First-principles data

formula, symmetry, system, experiment, functional, remark, result
Ta5W2C7, R-3m, at 10 GPa, -, DFT-r2SCAN, -, a 3.108 Å; length of lattice vector c 53.24 Å; ρ 15.17 g cm⁻³; mean NN distance 2.186 Å; min. C–1NN distance 2.145 Å; longest center-to-vertex distance in the C coordination polyhedron 2.219 Å
Mg3ZnO4, P4/mmm, -, -, HSE06@PBE, -, calculated band gap 4.32 eV
Zn3SSe2, "I-4m2, #119", "uniaxially strained by -3% along [001], zero transverse strain", -, Stillinger-Weber (force field), -, strain-induced change in total energy 7.179 meV per atom; axial stress under uniaxial loading (tensile positive) -3.582 GPa
MgZn2O3, "Cm, #8", "ordered, space group Cm, 44% unlike pairs", -, MACE-MPA-0+D3(BJ) (machine-learned potential), -, volume 12.0 Å^3/atom
ordered Ge0.25Si0.75, "P-4m2, #115", (100) in-plane biaxial strain of -3%, "Ge0.25Si0.75 (diamond-type random alloy, Fd-3m): highest zone-centre phonon 502 cm⁻¹ (film, 300 K, Raman scattering)", Tersoff (force field), without LO-TO splitting, highest Γ-point phonon frequency 559 1/cm
Ta2O5, "Cmmm, #65", "uniaxially strained by +1.5% along [010], zero transverse strain", -, DFT-PBEsol, doubtful, electron effective mass m* 0.40 m0
Sc2InGaN4, "Fmmm, #69", -, -, DFT (LDA), -, calculated band gap 1.46 eV
rock-salt TiN, Fm-3m, "+3% biaxial strain in the (110) plane, other dimensions held", -, MEAM (force field), without LO-TO splitting, highest Γ-point phonon frequency 514 1/cm
PbCdSeTe, R3m, -1.5% biaxial strain in the (0001) plane, -, DFT-PBE, -, strain-induced change in total energy 2.990 meV per atom; ⟨σ_∥⟩ (tension positive) -1.065 GPa
BaSrHfTiO6, "Cm, #8", under uniaxial strain of -2% in the [001] direction, -, DFT-PBE, -, axial stress under uniaxial loading (tensile positive) -5.016 GPa
Sr2GaSbO6, "P4/mmm, #123", lattice parameters set to Ba2GaSbO6 values, -, DFT-PBE, -, stiffness matrix element C44 64.61 GPa; ν_H 0.217; longitudinal wave velocity of the polycrystalline aggregate 5.828 km/s; shear sound speed (polycrystalline) 3.504 km/s; Debye characteristic temperature from elastic data 481.5 K
Ga8P3As5, P2, "-2.25% uniaxial strain along [100], other dimensions held", -, HSE06@PBE, -, calculated band gap 1.78 eV
SnS, -, atomically thin sheet, -, DFT-PBEsol, -, hole effective mass (harmonic mean over directions) 0.158 m0
ordered Mg0.5Zn0.5O, "Pmc2_1, #26", -, -, DFT-PBEsol, doubtful: it includes the strain energy of another functional's geometry, heat of formation -2.06 eV/atom
γ-Nb4N3, I4/mmm, +3% biaxial strain in the (001) plane, -, MACE-MPA-0 (machine-learned potential), -, strain-induced change in total energy 37.29 meV per atom; ⟨σ_∥⟩ (tension positive) 15.15 GPa
SnSi3C2Ge2, "Cm, #8", -, -, PET-OMat-S (machine-learned potential), -, heat of formation 0.28 eV/atom
Cd4ZnHgTe6, "Pm, #6", under uniaxial strain of +1.5% in the [010] direction, -, DFT-PBEsol, -, calculated band gap 0.35 eV
Zr2CN, "P4/mmm, #123", -, -, DFT-PBE, -, stiffness matrix element C33 505.9 GPa; stiffness matrix element C44 160.2 GPa
AuIn3, P42/mnm, -, -, DFT-r2SCAN, -, density of states within about 0.4 eV of the Fermi energy 0.390 states/eV per atom
HgZnSTe, "P3m1, #156", -, -, Stillinger-Weber (force field), -, stiffness matrix element C44 20.52 GPa; ν_H 0.366; longitudinal wave velocity of the polycrystalline aggregate 3.918 km/s; shear sound speed (polycrystalline) 1.800 km/s; Debye characteristic temperature from elastic data 203.8 K
ordered AlSb0.25As0.75, "P-43m, #215", "+1.5% equibiaxial strain in (001), other strain components zero", -, GFN1-xTB (tight binding), -, strain-induced change in total energy 4.485 meV per atom; ⟨σ_∥⟩ (tension positive) 2.034 GPa
ordered Ge0.125Si0.875C, "P3m1, #156", -, -, rVV10, doubtful: the result may have an error that comes from the set-up or the analysis, electron effective mass m* 0.38 m0
GeSi2O6, "C2, #5", (001) in-plane biaxial strain of +2.4%, -, rigid-ion Morse (force field), -, strain-induced change in total energy 3.521 meV per atom; ⟨σ_∥⟩ (tension positive) 1.648 GPa
CsSrF3, "Pm-3m, #221", lattice parameters set to CsHgF3 values, -, DFT-PBE, -, calculated band gap 6.59 eV